First-principles data

## Mg₃MnO₄ in Cmmm, orthorhombic
HSE06 results
computed width of the largest electronic gap close to E_F: 3.875 eV
computed electronic gap between occupied and empty levels: 3.875 eV
highest spin moment of any atom: 4.536 μ_B

## Ba₂Cd₂Sb₃ in C2/m, monoclinic, Vac_Ba[0] defect (10-fold site), 28-atom host supercell, chemical potentials taken from the elemental phases
r2SCAN results
formation enthalpy: 4.41 eV

## Sr2ZnPAs in Cmc21, (110) surface, 4.1 Å film
HISS results
computed band gap E_g: 1.78 eV

## CsCl-type ScIr(110) slab, 6.8 Å thick
HSE06 results
computed band gap E_g: 0.00 eV

## U₂Pt₂In(100) slab in P4/mbm, tetragonal, 7.7 Å thick
PBEsol+D3(BJ)-ATM results
remark: not the ground state
surface energy γ: 2.47 J m⁻²

## Hf2ZrS4Te2 in P3m1, neutral Hf-on-Zr antisite, 36-atom cell
SOGGA results
density of states within about 0.4 eV of the Fermi energy: 0.239 states/eV per atom

## Na₂HgBr₄ in Cmmm, orthorhombic, Vac_Na[0] defect, 28-atom host supercell, chemical potentials taken from the elemental phases
PET-OMat-S (machine-learned potential) results
formation enthalpy: 3.58 eV

## RbCaF₃(101) slab in P4/mbm, tetragonal, 14.5 Å thick
HISS results
computed band gap E_g: 8.37 eV
measured: bulk RbCaF3 (Pm-3m): band gap = 10.9 eV

## LiBrF4 in I-4, S substituting for Br, 25% S
PBEsol results
cell spin magnetic moment: 1 μ_B
highest spin moment of any atom: 0.337 μ_B

## Ba₂Bi₂S₅(100) slab in C2/m, monoclinic, 11.8 Å thick
LDA results
computed lowest direct bandgap: 1.271 eV

## Bi₂S₂Te in R3̄m, rhombohedral, 2D form, 1 monolayer
MACE-MPA-0+D3(BJ) (machine-learned potential) results
cleaving energy: 0.30 J m⁻²

## ThCuPO(100) slab in P4/nmm, tetragonal, 5.8 Å thick
BEEF-vdW results
electron work function: 3.72 eV

## HNiOF in R3m, rhombohedral, Vac_H[0] defect, calculated in a cell of 28 atoms
PBEsol+DMFT results
largest persistent d-electron local moment in the paramagnet: 1.901 μ_B
maximum equal-time d-shell moment: 1.927 μ_B

## TiWCr2N2 in P4mm
OFR2 results
computed band gap E_g: 0.00 eV

## ordered Sn₀.₄Ge₀.₆ in C2/m, monoclinic, Si_Ge defect (site 2 of 3), 1/18 substitution
AM05 results
remark: doubtful: it includes the strain energy of another functional's geometry
substitutional energy: 0.22 eV

## Zr₂InN in P6₃/mmc, hexagonal, Na_Zr defect, 1/16 substitution
HSE06 results
density of states within about 0.4 eV of the Fermi energy: 0.291 states/eV per atom

## In₂Al in Fddd, orthorhombic, Alᵢ[0] defect, calculated in a cell of 36 atoms
r2SCAN results
density of states within about 0.4 eV of the Fermi energy: 0.408 states/eV per atom

## Y₈CSe₃S₄ in R3̄m, rhombohedral, Lu_Y defect (next to 3 S and 3 Se), 1/16 substitution
PBEsol results
substitutional energy: 0.36 eV

## Ag₂GeSTe₂ in Cmc2₁, orthorhombic
PBEsol results
formation energy: -0.06 eV/atom

## IrPtCo₆Ni₂ in Pm, monoclinic
PET-OMat-S (machine-learned potential) results
K_0: 210 GPa

## Ti₃C₂O in C2/m, monoclinic, Sn_Ti defect (site 1 of 2), 1/18 substitution
HSE06 results
substitutional energy: 6.42 eV

## MgSn₇O₈ in I4mm, tetragonal, Bi_Sn defect (site 4 of 7), 1/14 substitution
PBEsol+D3 results
remark: doubtful: it includes the strain energy of another functional's geometry
substitutional energy: 0.98 eV

## IrCoRhAl₄ in Amm2, orthorhombic
SCAN results
remark: doubtful: it includes the strain energy of another functional's geometry
formation energy: -0.91 eV/atom

## CrP₂(100) slab in C2/m, monoclinic, 10.6 Å thick
PBEsol results
electron work function: 4.65 eV

## TiVN₂ in P4/mmm, tetragonal
LDA results
density of states within about 0.4 eV of the Fermi energy: 0.622 states/eV per atom
mixing energy relative to TiN and VN in the Fm3̄m structure: 11.11 meV atom⁻¹

## InGa₄Te₇ in Pmn2₁, orthorhombic, Ga_Te[0] defect (site 4 of 4), calculated in a cell of 24 atoms
HSE06 results
computed width of the largest electronic gap close to E_F: 0.549 eV
computed electronic gap between occupied and empty levels: 0.000 eV

## Y₆C₂NTe₃(010) slab in C2/m, monoclinic, 16.9 Å thick
r2SCAN results
surface energy γ: 1.21 J m⁻²

## Bi₂O₂Te in I4/mmm, tetragonal, Hf_Bi defect, 1/10 substitution
PBEsol results
density of states within about 0.4 eV of the Fermi energy: 0.178 states/eV per atom

## W₂P₃ in C2/m, monoclinic
PET-OMAD-S (machine-learned potential) results
remark: without LO-TO splitting
highest Γ-point phonon frequency: 466 cm^-1

## Sc₅SbTe₄ in I4/m, tetragonal, Vac_Sc[0] defect (next to 2 Sb and 4 Te), calculated in a cell of 30 atoms
LDA results
density of states within about 0.4 eV of the Fermi energy: 0.641 states/eV per atom

## Pt₆Cu₅Al(010) slab in Cmmm, orthorhombic, 11.7 Å thick
LDA results
density of states within about 0.2 eV of the Fermi energy: 0.499 states/eV per atom

## MnGaSi(001) slab in I4/mmm, tetragonal, 9.2 Å thick
PBEsol results
electron work function: 3.65 eV